Simulation summary

At the DFT (LDA) level, RbTi2CP [P4mm] shows a ΔHf of -0.43 eV atom⁻¹.
At the PET-OMat-S (machine-learned potential) level, hexagonal TaMoCo6 [P-6m2] (biaxially strained by -1.5% in the (0001) plane) shows an elastic strain energy of 8.517 meV/atom and an avg. in-plane stress (+ = tension) of -7.940 GPa.
According to DFT-PBEsol, orthorhombic BiGaPSb [Pmm2] (in the unit cell of InGaPSb) has a calculated VBM–CBM gap of 0.00 eV.
At the DFT-PBEsol level, tetragonal SnSe2 (stannic selenide) [P4_2/mnm] shows a lowest zone-centre optic mode frequency (negative when imaginary) of -78.34 cm-1.
At the GW (G0W0@PBE) level, hexagonal HCdOCl [P6_3mc] shows a calculated direct gap Eg,dir of 4.268 eV.
According to MACE-MPA-0 (machine-learned potential), Cs2Tl2Br3Cl3 [Fmm2] (remark: without LO-TO splitting) has an ω_max(Γ) of 197 cm-1.
At the DFT-PBE level, FeNiB2 [I-4m2] (-2.4% biaxial strain in the (001) plane) shows an average volume per atom of 7.8 Å^3/atom.
According to DFT-PBEsol, Co2RuPd2Si5 [P4mm] has a crystal density of 7.818 g/cm³, an avg. NN distance rNN of 2.465 Å, a lattice parameter a of 2.851 Å, a c-axis lattice parameter of 14.96 Å and a mean distance d_avg of the 13 nearest atoms from the Ru site of 2.637 Å.
According to rSCAN, orthorhombic BaCuF4 [Cmc2_1] (biaxially strained by +3% in the (001) plane) (remark: doubtful: so small a gap may close between the k-points) has a calculated VBM–CBM gap of 0.10 eV.
According to RPBE, tetragonal SnGeO4 [I-4m2] has a calculated VBM–CBM gap of 1.01 eV.
According to PET-OMat-S (machine-learned potential), InAl2P3 [Cmc21] has a Voigt–Reuss–Hill shear modulus of 41.03 GPa, a Young's modulus (Voigt–Reuss–Hill average) of 103.9 GPa, a Poisson's ratio (Voigt–Reuss–Hill average) of 0.266, an empirical Vickers hardness estimate of 6.195 GPa, a polycrystalline P-wave velocity of 6.323 km/s and a transverse wave speed cT in a polycrystalline solid of 3.570 km/s.
At the PBE+D3(BJ) level, trigonal W2SeTe3 [P3m1] (biaxially strained by -1.6% in the (0001) plane) shows an elastic strain energy of 6.901 meV/atom and an avg. in-plane stress (+ = tension) of -3.035 GPa.
According to MEAM (force field), Mn2NiCo [Pmm2] (remark: without LO-TO splitting) has an ω_max(Γ) of 262 cm-1.
At the DFT-PBEsol level, orthorhombic Hf4Zr3Sn [Pmm2] ([010] axis strained uniaxially by -1.5%) shows a calculated VBM–CBM gap of 0.00 eV.
At the CHGNet 0.3.0+D3(BJ) (machine-learned potential) level, monoclinic Cd7HgS8 [Cm] (biaxially strained by -1% in the (010) plane) shows an average volume per atom of 25.3 Å^3/atom.
According to DFT-PBE, rhombohedral H2ZrTeO6 [R-3] (P = 4 GPa) has an average volume per atom of 9.3 Å^3/atom.
At the DFT-PBEsol level, hexagonal Ba3Ca [P6_3/mmc] shows a near-Fermi-level density of states (DOS, window half-width ≈ 0.2 eV) of 1.304 states/eV per atom.
According to MACE-MPA-0 (machine-learned potential), LaB6 [Pm-3m] (at 2.5 GPa) has an average volume per atom of 10.3 Å^3/atom. When LaB6 (Pm-3m) at ambient pressure is measured, the volume is 10.26 Å³/atom (diffraction).
At the HSE06@PBE level, B3 aluminum monophosphide shows a calculated direct gap Eg,dir of 4.186 eV. In the lab, it shows a smallest direct gap of 3.62 eV (zincblende, 300 K, excitonic gap, photoluminescence).
According to DFT-PBE, cubic Pr3Ni20Ge6 [Fm-3m] (remark: 4f levels left out) has a calculated Eg sampled on the k-grid (possibly larger than the full-zone gap, set to 0 when less than 0.1 eV) of 0.00 eV.
At the DFT-PBEsol level, tetragonal YAlGa2N4 [I-4] ([001] axis strained uniaxially by -1.6%) shows a hole eff. mass (directional harmonic avg.) of 1.680 m0, an elastic strain energy of 0.692 meV/atom and a uniaxial stress (tension positive) of -1.031 GPa.
According to DFT-PBE, cubic Mo6AlIn [Pm-3] has a near-Fermi-level density of states (DOS, window half-width ≈ 0.2 eV) of 0.505 states/eV per atom.
At the PET-MAD-S 1.6 (machine-learned potential) level, CsCuCl2 [Cmcm] shows a ΔHf of -1.43 eV atom⁻¹.
At the DFT-PBEsol level, zinc-blende germanium carbide (biaxially strained by +3% in the (001) plane) shows a ⟨ε∞⟩ of 8.296, a static refractive index n(0) averaged over directions of 2.880 and an optical birefringence (extraordinary minus ordinary) of -0.077.
According to DFT (LDA), thorianite (thorium(IV) oxide) ((001) plane strained biaxially by +2%, remaining dimensions unchanged) (remark: doubtful) has a hole eff. mass (directional harmonic avg.) of 1.271 m0.
According to WC, calcite-type nickelous carbonate (ferromagnetic (0001) sheets with alternating magnetization) has an average volume per atom of 8.7 Å^3/atom. When NiCO3 (R-3c) is measured, the volume is 8.98 Å³/atom (diffraction).
At the DFT (LDA) level, fluorite-type cobalt disilicide [Fm-3m] (biaxially strained by -1% in the (001) plane) shows a near-Fermi-level density of states (DOS, window half-width ≈ 0.2 eV) of 0.329 states/eV per atom, a Fermi velocity averaged over the Fermi surface of 7.676 10⁵ m/s, an elastic strain energy of 1.844 meV/atom and an avg. in-plane stress (+ = tension) of -2.423 GPa.
At the DFT-PBEsol level, rhombohedral YAlN2 [R-3m] shows an incompressibility of 197 GPa.
At the GFN1-xTB (tight binding) level, hexagonal VN (vanadium(III) nitride) [P6_3/mmc] (biaxially strained by -3% in the (0001) plane) shows an elastic strain energy of 6.937 meV/atom and an avg. in-plane stress (+ = tension) of -7.509 GPa.
According to PET-OMat-S (machine-learned potential), GaAlNP [P3m1] has a Voigt–Reuss–Hill shear modulus of 60.64 GPa, a Young's modulus (Voigt–Reuss–Hill average) of 153.9 GPa, a C11 of 193.0 GPa, a C12 of 65.68 GPa, a C13 of 63.66 GPa and a C33 of 230.7 GPa.
According to HSE06@PBE, a sheet of NbReS4 (+2.4% biaxial strain in its plane) has a calculated direct gap Eg,dir of 1.794 eV.
At the DFT-PBEsol level, hexagonal Zr4Al3C6 [P6_3/mmc] shows a near-Fermi-level density of states (DOS, window half-width ≈ 0.4 eV) of 0.097 states/eV per atom.